First-principles data

- YAgIn<sub>5</sub> intermetallic in P4/mmm: DFT (PBEsol) formation energy -0.26 eV/atom
- Ba<sub>2</sub>Mg<sub>4</sub>P<sub>2</sub>SbAs in I4mm: SevenNet-l3i5 (machine-learned potential) elastic constant C<sub>44</sub> 4.01 GPa, Hill-averaged Poisson ratio 0.351
- WO<sub>2</sub> (tungsten dioxide) in R3m: MS2 calculated smallest direct gap 1.666 eV
- Hf<sub>4</sub>AlC<sub>2</sub>As in P-6m2: DFT (PBEsol) (remark: without LO-TO splitting) highest phonon wavenumber at q = 0 (without LO–TO splitting) 588 cm-1
- Au<sub>4</sub>Al<sub>3</sub> intermetallic in I4/mmm, sheared by +5.4% between the [110] and [001] axes: r2SCAN meta-GGA average nearest-neighbor distance ⟨d<sub>NN</sub>⟩ 2.602 Å, minimum first-shell distance around Al 2.586 Å, longest Al–neighbour distance in the first coordination sphere 3.003 Å
- NaIn<sub>3</sub>P<sub>2</sub>Te<sub>2</sub> in P-4m2: DFT (PBEsol) calculated smallest direct gap 0.424 eV
- Si<sub>4</sub>GeSn<sub>3</sub> in Cm: r2SCAN meta-GGA DOS near E<sub>F</sub> (about ±0.2 eV) 0.014 states/eV per atom
- PdGeS<sub>4</sub> in P-1: rVV10 calculated E<sub>g</sub> 0.38 eV
- cesium cadmium arsenide (CsCdAs) in P4/nmm: r2SCAN+SOC (remark: doubtful: it includes the strain energy of another functional's geometry) formation energy -0.56 eV/atom
- rubidium gold sulfide (RbAuS<sub>2</sub>) in P4/mbm: DFT (PBEsol) formation energy -0.61 eV/atom
- LaTlOSe<sub>2</sub> in Aem2: DFT (PBEsol) volume 23.0 Å³/atom
- h-BN in P63/mmc, +1.2% uniaxial strain along [1-100]: r2SCAN+rVV10 E(ε) − E(0) 3.344 meV atom⁻¹, uniaxial stress (tension positive) 10.45 GPa
- Au2In2SnSb in R3m: DFT (PBEsol) incompressibility 76 GPa
- TiIrRuCu intermetallic in Pmmm: r2SCAN+D3(BJ) formation energy -0.40 eV/atom
- Ga3AlAs4 in Amm2: HSE06 hybrid DFT density 4.848 g/cm^3, average nearest-neighbor distance ⟨d<sub>NN</sub>⟩ 2.459 Å, a 4.022 Å, lattice parameter b 8.038 Å, cell parameter along the c axis 11.36 Å, mean interatomic distance between gallium and its 4 nearest neighbouring atoms 2.462 Å
- BaSiO3 in R-3m, -1.5% uniaxial strain along [1-100]: r2SCAN meta-GGA low-frequency dielectric constant 22.0; vs expt.: unstrained BaSiO3 (P212121): static permittivity = 11.1 (polycrystal, 92.4% dense, Hakki-Coleman resonator)